Simulation summary

A sheet of Mg2SeI2 was studied in HSE06 hybrid DFT, where its calculated largest spacing between adjacent energy levels near the Fermi level equals 3.502 eV and its calculated energy separation between the highest filled and lowest empty states equals 3.502 eV.
Within r2SCAN+rVV10, Sb on the In site (SbIn) in delafossite silver indium oxide (R-3m, rhombohedral) (with 25% antimony) is found to have a calculated largest spacing between adjacent energy levels near the Fermi level of 1.006 eV and a calculated energy separation between the highest filled and lowest empty states of 1.006 eV. Experimentally, undoped AgInO2 (3-layer polytype, R-3m) has a band gap of 2.1 eV (powder, diffuse reflectance).
Rb2LiInF6 (Fm-3m, cubic) was studied in DD-r2SCANH, where its calculated largest spacing between adjacent energy levels near the Fermi level equals 11.31 eV and its calculated energy separation between the highest filled and lowest empty states equals 11.31 eV.
Ga on the B site (GaB) (site 1 of 2) in YAB (YAl3B4O12) (R32, rhombohedral) (1/8 substitution) was studied in DD-RSH-CAM, where its calculated largest spacing between adjacent energy levels near the Fermi level equals 9.146 eV and its calculated energy separation between the highest filled and lowest empty states equals 9.146 eV. Experimentally, undoped YAl3B4O12 (R32) has an optical gap of 7.29 eV (vacuum-ultraviolet transmission cutoff).
Within DFT (PBEsol), Si on the As site (SiAs) in KZnAs (P-6m2, hexagonal) (1/12 substitution) is found to have a calculated largest spacing between adjacent energy levels near the Fermi level of 0.323 eV and a calculated energy separation between the highest filled and lowest empty states of 0.000 eV.
Within r2SCAN+rVV10, neutral antisite Mg on the Zn sublattice (MgZn) (site 1 of 2) in ordered Mg0.5Zn0.5O (P-42_1m, tetragonal) (simulation box of 32 atoms) is found to have a calculated largest spacing between adjacent energy levels near the Fermi level of 2.493 eV and a calculated energy separation between the highest filled and lowest empty states of 2.493 eV. Experimentally, Mg0.5Zn0.5O (alloy) has a band gap of 4.5 eV (film).
A neutral Mg interstitial in MgNiF5 (C2/c) (28-atom cell) was studied in HSE06 hybrid DFT (remark: not the ground state; doubtful), where its calculated largest spacing between adjacent energy levels near the Fermi level equals 1.597 eV.
Neutral antisite As on the P sublattice (AsP) (next to 4 In) in In5GaP2As4 (P3m1, trigonal) (simulation box of 36 atoms) was studied in HSE06 hybrid DFT, where its calculated largest spacing between adjacent energy levels near the Fermi level equals 0.448 eV and its calculated energy separation between the highest filled and lowest empty states equals 0.448 eV.
Within r2SCAN-L, HPbOI (Pnma) is found to have a calculated largest spacing between adjacent energy levels near the Fermi level of 3.071 eV and a calculated energy separation between the highest filled and lowest empty states of 3.071 eV.
Se on the O site (SeO) (site 1 of 2) in orthorhombic strontium hafnate (Pnma, orthorhombic) (1/24 substitution) was studied in HSEsol, where its calculated largest spacing between adjacent energy levels near the Fermi level equals 4.747 eV and its calculated energy separation between the highest filled and lowest empty states equals 4.747 eV. In experiments on SrHfO3 (Pnma), the band gap is 6.1 eV (film, spectroscopic ellipsometry).
Pb on the Al site (PbAl) in Ca3Al3Si2NbO14 (P321, trigonal) (1/6 substitution) was studied in GW (G0W0@r2SCAN) (remark: doubtful), where its calculated largest spacing between adjacent energy levels near the Fermi level equals 2.417 eV.
A neutral vacancy on the Te sublattice (VTe) (site 2 of 5) in CdHg3ZnTe5 (Cm, monoclinic) (simulation box of 30 atoms) was studied in ωB97X, where its calculated largest spacing between adjacent energy levels near the Fermi level equals 4.622 eV and its calculated energy separation between the highest filled and lowest empty states equals 4.622 eV.
Within HSE06 hybrid DFT, H substituting for F (site 3 of 4) in Ba2WO3F4 (Cc) (1 in 16) is found to have a calculated largest spacing between adjacent energy levels near the Fermi level of 2.889 eV and a calculated energy separation between the highest filled and lowest empty states of 2.889 eV.
Within HSE06 hybrid DFT, cubic perovskite cesium cadmium chloride is found to have a calculated largest spacing between adjacent energy levels near the Fermi level of 3.135 eV and a calculated energy separation between the highest filled and lowest empty states of 3.135 eV. In experiments on CsCdCl3 (P63/mmc), the optical gap is 4.75 eV (optical absorption).
Ti substituting for Al in BiAlO3 (P4mm) (1 in 8) was studied in r2SCAN meta-GGA (remark: doubtful: the moment doesn't fit the electron count, so bands are partly filled on this k-mesh), where its calculated largest spacing between adjacent energy levels near the Fermi level equals 2.288 eV and its calculated energy separation between the highest filled and lowest empty states equals 0.000 eV.
BaTb2PdO5 (P4/mbm, tetragonal) was studied in B3LYP (remark: doubtful), where its calculated largest spacing between adjacent energy levels near the Fermi level equals 4.116 eV.